DFT results

DFT-PBEsol predicts that SnTiSe4 (P-42c) has an average volume per atom of 28.1 Å³ per atom.
DFT-PBEsol gives Mo3Ru2 (R-3m) a calculated band gap of 0.00 eV.
DFT-HSE06 gives SnPb2TeO4Br2 (#38) (under biaxial strain of +2.4% in the (100) plane) a calculated band gap of 2.33 eV.
DFT-PBEsol predicts that Sr3V2Se7 (#139) (under 1.5 GPa) has a net spin moment of 0.18 Bohr magnetons per atom.
PET-OMAD-S (machine-learned potential) gives Mo10B4AsP (#97) (-2% strain applied along the [100] axis) a strain energy E_s of 4.723 meV per atom and a uniaxial tensile stress (negative in compression) of -6.089 GPa.
DFT-PBEsol gives La5SbBi4 (#87) (-2% strain applied along the [001] axis) an electronic DOS in a window of about ±0.2 eV centered on the Fermi energy of 0.150 states/eV per atom, a strain energy E_s of 6.316 meV per atom and a uniaxial tensile stress (negative in compression) of -2.999 GPa.
r²SCAN0 predicts that vacancy-ordered double perovskite Cs2TeBr6 (+0.75% strain applied along the [001] axis) has a calculated direct band gap of 3.807 eV.
r²SCAN-L gives BeZrIrAl (#215) a power reflection coefficient at 589 nm of 46.97 %, a n(589 nm) of 4.374, a k (589 nm) of 2.028, a n(193 nm) of 1.672 and a k (193 nm) of 2.730.
PET-OMat-S (machine-learned potential) gives Hf3MnCo2 (#164) a frequency of the lowest Γ-point optical mode (negative values denote imaginary frequencies) of 75.42 cm⁻¹.
DFT-PBEsol gives Ta2TiSiC4 (#156) (biaxially strained by +2% in the (10-10) plane, cell otherwise fixed) an electronic DOS in a window of about ±0.2 eV centered on the Fermi energy of 0.485 states/eV per atom, a strain energy E_s of 13.55 meV per atom and a mean in-plane stress (negative in compression) of 8.176 GPa.
DFT-PBEsol predicts that YGa12 (#225) has an electronic DOS in a window of about ±0.4 eV centered on the Fermi energy of 0.212 states/eV per atom, a Voigt–Reuss–Hill shear modulus of 18.31 GPa, a Young's modulus (Voigt–Reuss–Hill average) of 49.48 GPa, a single-crystal elastic constant C11 of 64.33 GPa, a single-crystal elastic constant C12 of 50.88 GPa and a single-crystal elastic constant C44 of 34.83 GPa.
DFT-PBEsol predicts that ordered Cd0.6Hg0.4Se0.8Te0.2 (#44) has a bulk elastic modulus of 49 GPa.
DFT-r2SCAN predicts that ScNiAl2 (#63) (+3.6% strain applied along the [100] axis) has an average volume per atom of 16.0 Å³ per atom.
MS2 predicts that PtPd2NiGe4 (#6) has an electronic DOS in a window of about ±0.2 eV centered on the Fermi energy of 0.292 states/eV per atom.
DFT-PBEsol predicts that Ba2FeTaO6 (#225) (all spins aligned parallel) has an average volume per atom of 13.2 Å³ per atom.
DFT-PBEsol gives Ca2LuSbO6 (#12) a threshold energy for strong absorption (10 per micrometer) of 4.337 eV, a power reflection coefficient at 589 nm of 12.86 %, a n(589 nm) of 2.118, a k (589 nm) of 0.000, a n(193 nm) of 2.811 and a k (193 nm) of 0.879.
Stillinger-Weber (force field) gives ZnS (#156) (under 4 GPa) an average volume per atom of 19.0 Å³ per atom. Experiment gives ZnS (P63mc) at ambient pressure a volume of 19.81 Å³/atom (diffraction).
rVV10 gives B20 RuSi (under biaxial strain of +1.5% in the (111) plane) a calculated direct band gap of 0.305 eV. In experiments on unstrained RuSi (P213), the band gap is 0.26 eV (electrical transport).
QSGW predicts that Al5As4Bi (I-4) has a calculated direct band gap of 2.379 eV.
PET-MAD-S 1.6 (machine-learned potential) gives double perovskite Sr2CoNbO6 (#225) a Voigt–Reuss–Hill shear modulus of 115.8 GPa, a Young's modulus (Voigt–Reuss–Hill average) of 285.6 GPa, a single-crystal elastic constant C11 of 355.2 GPa, a single-crystal elastic constant C12 of 89.50 GPa, a single-crystal elastic constant C44 of 105.7 GPa and a VRH Poisson's ratio of 0.233.
sX-LDA gives CuBSSe (#9) a calculated direct band gap of 2.363 eV and a median of the energy distribution of optical transitions of 6.319 eV.
DFT-r2SCAN gives Fe3N8 (#166) (all spins aligned parallel) a maximum local spin moment of 1.161 Bohr magnetons.
PBEsol+DMFT gives Fe2Au6Li (C2/m) (on the lattice of Fe2Au6Cu) a max. long-lived d moment (PM state) of 2.725 Bohr magnetons and a maximum instantaneous local moment of a d shell of 2.837 Bohr magnetons.
DFT-PBEsol gives SrGeF (#166) a m_h* (harmonic average over directions) of 0.970 m_0, a Voigt–Reuss–Hill shear modulus of 36.25 GPa, a Young's modulus (Voigt–Reuss–Hill average) of 90.40 GPa, a single-crystal elastic constant C11 of 112.4 GPa and a single-crystal elastic constant C12 of 41.43 GPa.